DFT results

Task: estimate the r²SCAN+rVV10 result for SrCa2Sc6O12 (space group P-3).
Answer: net magnetic moment 0.00 μB/atom

Task: estimate the HSE06 with spin-orbit coupling result for Bi₂SrLi₂ (space group #129).
Answer: narrowing of HSE06's band gap by spin-orbit coupling 0.00 eV

Task: estimate the r2SCAN meta-GGA result for Pt₇Ni₃ (space group #12).
Answer: largest atomic moment 1.06 μB, magnetisation 0.40 T, size of the spin polarisation at Fermi level 30 % and lead of parallel spins over the best other order 27 meV per magnetic atom

Task: estimate the HSE06, as a correction to r²SCAN+rVV10 result for the (10-11) facet of MnAs₂O₆ (space group #162) (remark: about 1.6 eV less on a face of like energy).
Answer: ionisation energy by HSE06 7.82 eV and electron affinity by HSE06 at the most stable face 4.21 eV

Q: What does r2SCAN meta-GGA give for Ti2Cu3 (space group P4/nmm)?
A: The density is 7.02 g/cm³, the energy above competing phases is 2 meV/atom, the cohesive energy is 4.35 eV/atom and the states at Fermi level is 0.30 per eV per atom.

Q: What does r2SCAN meta-GGA give for CuZr₆₃ (space group #229) (remark: the magnetic order is undecided)?
A: The largest atomic moment is 0.32 μB, the magnetisation is 0.01 T and the size of the spin polarisation at Fermi level is 4 %.

Q: What does r²SCANh give for Al₃₅GaAs₁₈P₁₈ (space group #6)?
A: The volume is 21.6 Å³/atom.

Task: estimate the r2SCAN meta-GGA result for the (120) facet of InYN₂ (space group #33).
Answer: surface energy 1.39 J/m2

Q: What does the study of doping limits (r²SCAN+rVV10, against HSE06's band edges) give for ordered Mg₀.₇₅Hg₀.₂₅S (space group #215)?
A: The n-type doping limit below the conduction-band bottom is 0.05 eV and the p-type doping limit above the valence-band top is 0.49 eV.

Q: What does a fit to the RPA's screening (on r²SCAN's bands) give for SnCdK₂O₄ (space group #5)?
A: The inverse range of the screening is 1.33 Å⁻¹.

Task: estimate the an estimate of Ce³⁺'s light (r²SCAN+U ΔSCF and a learned potential's force constants, scaled to measurement) result for ordered Sr₀.₂₅Ca₀.₇₅O (space group #221).
Answer: estimated energy of Ce³⁺'s 5d-4f emission 2.29 eV

Q: What does r2SCAN meta-GGA give for orthorhombic perovskite HfCdO₃?
A: The volume is 12.4 Å³/atom.

Q: What does rev-vdW-DF2 give for NbZrTe₄ (space group #12)?
A: The volume is 27.9 Å³/atom.

Q: What does r2SCAN meta-GGA give for the (301) facet of Pt₂Ge₃ (space group #62)?
A: The work function is 4.68 eV.

Task: estimate the derived from HSE06, and from the study of self-trapping (r²SCAN, with the carrier's self-interaction removed), with any spin-orbit correction result for Al₂Ga₄O₉ (space group #12).
Answer: calculated band gap, with any spin-orbit shift, less the depth of the self-trapped hole's level 2.82 eV

Task: estimate the r2SCAN meta-GGA result for Zn₂Sb₂O₇ (space group #15).
Answer: net magnetic moment 0.00 μB/atom